DFT results

Task: estimate the DFT (PBE) result for B2 RhTi.
Answer: DOS near E<sub>F</sub> (about ±0.2 eV) 1.440 states/eV per atom and avg. Fermi velocity v<sub>F</sub> 3.410 10⁵ m/s

Q: What does DFT (PBE) give for cubic perovskite SrNbO3 (Pm-3m) (-1% biaxial strain in the (001) plane)?
A: The atomic volume is 13.2 Å³ per atom.
In experiments on unstrained SrNbO3 (Pnma), the volume is 13.07 Å³/atom (diffraction).

Q: What does DFT (PBE) give for In2GaAlSb4 (P-42m)?
A: The lattice constant a is 6.418 angstrom, the lattice parameter c is 6.454 angstrom, the crystal density is 5.081 g/cc and the ⟨d<sub>NN</sub>⟩ is 2.754 angstrom.

Q: What does r2SCAN meta-GGA give for an isolated sheet of ordered WS<sub>1.5</sub>Se<sub>0.5</sub> (uniaxially strained by +1.5% along a shortest lattice vector) (remark: doubtful)?
A: The conduction band minimum below the vacuum level is 3.63 eV.

Task: estimate the DFT (PBEsol) result for FePt2Cu (Pmmm) (-2% uniaxial strain along [010]).
Answer: theoretical band gap 0.00 eV

Q: What does r2SCAN meta-GGA give for ClNaSiSr<sub>2</sub> (P4mm, #99)?
A: The atomic volume is 43.4 Å³ per atom.

Q: What does vdW-DF give for TaNb3AsP3 (Cm) (+3% biaxial strain in the (001) plane, other dimensions held) (remark: doubtful)?
A: The DOS near E<sub>F</sub> (about ±0.2 eV) is 0.162 states/eV per atom.

Q: What does DFT (PBE) give for HfZrGe2O8 (I-4) (+2% biaxial strain in the (001) plane, other dimensions held)?
A: The electron effective mass m* is 0.80 m_0.

Q: What does DFT (PBE) give for ordered Zr<sub>0.25</sub>Ti<sub>0.75</sub>Si<sub>0.5</sub>Ge<sub>0.5</sub> (Pmm2, #25) (pressurized to 4 GPa)?
A: The DOS near E<sub>F</sub> (about ±0.2 eV) is 0.514 states/eV per atom.

Task: estimate the MACE-MPA-0 (machine-learned potential) result for Ga<sub>2</sub>O<sub>6</sub>SnZn (P-6m2, #187).
Answer: ΔH<sub>f</sub> -1.52 eV/atom

Q: What does revTPSS give for SnSiGe2 (R3m) (+0.8% uniaxial strain along [0001])?
A: The DOS near E<sub>F</sub> (about ±0.2 eV) is 0.054 states/eV per atom, the strain energy E<sub>s</sub> is 0.600 meV/atom and the longitudinal stress in uniaxial tension (+) or compression (−) is 0.927 GPa.

Task: estimate the DFT (PBEsol) result for CdNi<sub>2</sub>O<sub>4</sub> (Fd-3m, #227) ((110) biaxial strain, ε = +1.5%).
Answer: DOS near E<sub>F</sub> (about ±0.4 eV) 0.541 states/eV per atom, degree of spin polarisation around E<sub>F</sub> 68.17 %, largest single-site spin moment (m<sub>max</sub>) 0.766 Bohr magnetons, strain energy E<sub>s</sub> 2.744 meV/atom and mean biaxial stress (tension positive) 2.961 GPa

Task: estimate the DFT (PBEsol) result for C<sub>2</sub>HfSi (P3m1, #156).
Answer: ΔH<sub>f</sub> -0.07 eV/atom

Task: estimate the PET-OMAD-S (machine-learned potential) result for BiSbO4 (P-4m2) (at 15 GPa).
Answer: atomic volume 11.6 Å³ per atom
Measurements on BiSbO4 (C2/c) at ambient pressure find a volume of 12.86 Å³/atom (293 K, diffraction).

Q: What does DFT-LDA give for GaIn<sub>2</sub>O<sub>6</sub>Sc (R3, #146)?
A: The theoretical E<sub>g</sub> (direct) is 2.183 eV.

Task: estimate the SevenNet-l3i5 (machine-learned potential) result for cubic O<sub>2</sub>Zr (Fm-3m, #225).
Answer: ΔH<sub>f</sub> -3.28 eV/atom
When O2Zr (phase not stated) is measured, the formation enthalpy is -1100 kJ/mol (298 K).

Q: What does PET-OMAD-S (machine-learned potential) give for Ba2HfSnTe6 (P-3m1) (at 3 GPa)?
A: The atomic volume is 30.6 Å³ per atom.

Q: What does DFT-LDA give for Ca<sub>3</sub>I<sub>8</sub>Sn (P3m1, #156)?
A: The direction-averaged hole mass m<sub>h</sub> (harmonic mean) is 2.037 m_0.

Task: estimate the r2SCAN meta-GGA result for Ag2Ga3 (P-3m1).
Answer: theoretical band gap 0.00 eV

Q: What does DFT (PBE) give for ordered SrZr<sub>0.5</sub>Hf<sub>0.5</sub>O<sub>3</sub> (P4/mmm, #123) (lattice fixed to that of Sr<sub>2</sub>ZrTiO<sub>6</sub>) (remark: doubtful)?
A: The direction-averaged hole mass m<sub>h</sub> (harmonic mean) is 1.216 m_0.

Task: estimate the PET-OMat-S (machine-learned potential) result for Co<sub>2</sub>NbRh (P4/mmm, #123).
Answer: atomic volume 13.1 Å³ per atom

Q: What does GFN1-xTB (tight binding) give for CN<sub>4</sub>Ti<sub>4</sub>V (R3m, #160) (biaxially strained by +1.5% in the (0001) plane, cell otherwise fixed)?
A: The strain energy E<sub>s</sub> is 8.117 meV/atom and the mean biaxial stress (tension positive) is 8.042 GPa.

Task: estimate the DFT (PBEsol) result for CoFeSi<sub>4</sub> (R-3m, #166) (ε_[1-100] = -1.2%, uniaxial).
Answer: average Poisson strain 0.471 %

Task: estimate the DFT (PBE) result for GeIn<sub>2</sub>O<sub>7</sub>Si (Cm, #8).
Answer: electron effective mass m* 0.30 m_0